Computed values

crystal  symmetry  system  method  remark  VBM depth below vacuum [eV]  measured
H2Al2SO3  -  neutral O vacancy (site 3 of 3) in a sheet, 32-atom cell  PBE+D3(BJ)  doubtful  3.01  -
cubic InN(110)  -  film 5.3 angstroms in thickness  DFT (PBE)  -  5.14  -
ordered GeS0.5Se0.5  P21/m  2D sheet, N = 2 layers  vdW-DF-cx  -  4.74  GeS0.5Se0.5 (alloy, Pnma): ionisation energy 5.6 eV (XPS)
Hf1 S1 Se1  P3m1  2D sheet, N = 4 layers  DFT-LDA  doubtful  5.82  -
monoclinic InSe  -  2D sheet, 1-layer  DFT-LDA  -  5.64  -
baddeleyite (ZrO2)  -  (010) facet, film 5.2 angstroms in thickness  HSE06 hybrid DFT  doubtful: the cell's symmetry or starting geometry may have kept it from a lower structure  4.73  -
zinc-blende AlP(110)  -  film 11.6 angstroms in thickness  DFT (PBEsol)  -  5.73  -
Ga5 In1 S6  -  2D sheet  DFT-LDA  doubtful  6.42  -